Simulation summary

Formula & Space group & Functional & Shear modulus [GPa] & Young's modulus [GPa] & expt. \\
\hline
barium iodide BaI$_2$ & No. 225 & DFT (r2SCAN) & 8 & 21 & - \\
Co3Ga4 & P4/mmm & DFT (r2SCAN) & 84 & 210 & - \\
sodium magnesium scandium telluride Na$_2$MgSc$_2$Te$_5$ & No. 156 & r²SCAN+rVV10 & 19 & 48 & - \\
strontium cadmium hafnium oxide SrCdHf$_2$O$_6$ & No. 31 & DFT (r2SCAN) & 87 & 225 & - \\
Ca$_4$As$_2$Te & No. 122 & DFT (r2SCAN) & 28 & 69 & - \\
Ga$_4$As$_3$N & No. 215 & DFT (r2SCAN) & 52 & 131 & - \\
GeVO$_3$ & No. 148 & r²SCAN+U & 105 & 270 & - \\
W4CrSi3 & I4/mcm & DFT (r2SCAN) & 139 & 353 & - \\
intermetallic LaPd$_3$ & No. 194 & DFT (r2SCAN) & 33 & 89 & - \\
intermetallic Ni$_2$Cu$_3$ & No. 166 & DFT (r2SCAN) & 71 & 187 & - \\
K$_8$Pb$_2$O$_7$(O$_2$) & No. 1 & DFT (r2SCAN) & 12 & 32 & - \\
C15 NbCo$_2$ & No. 227 & r²SCAN+rVV10 & 92 & 242 & Young's modulus 290 GPa (nanoindentation) \\
Ga3SbTe3 & R3m & r²SCAN+rVV10 & 25 & 62 & - \\
magnesium vanadium selenide MgV$_2$Se$_3$ & No. 187 & r²SCAN+rVV10 & 47 & 118 & - \\
KFeH$_4$P$_4$O$_{14}$ & No. 2 & r²SCAN+U+rVV10 & 26 & 63 & - \\
SrCaS2 & Pmmn & DFT (r2SCAN) & 38 & 94 & - \\
calcium aluminum carbide CaAl$_2$C$_2$ & No. 164 & DFT (r2SCAN) & 117 & 271 & - \\
Co2TiIn & P63/mmc & DFT (r2SCAN) & 75 & 192 & - \\
fingerite (Cu$_{11}$V$_6$O$_{26}$) & - & r²SCAN+U & 43 & 110 & - \\
aluminum vanadium nitride AlV$_6$N$_7$ & No. 166 & DFT (r2SCAN) & 261.3 & 624 & - \\
SrNiN & Pnma & DFT (r2SCAN) & 37 & 96 & - \\
potassium indium selenide KInSe$_2$ & No. 140 & r²SCAN+rVV10 & 17 & 42 & - \\
intermetallic TiVZn$_6$ & No. 225 & DFT (r2SCAN) & 58 & 147 & - \\
intermetallic Nb$_2$Fe & No. 139 & DFT-PBEsol & 42 & 119 & - \\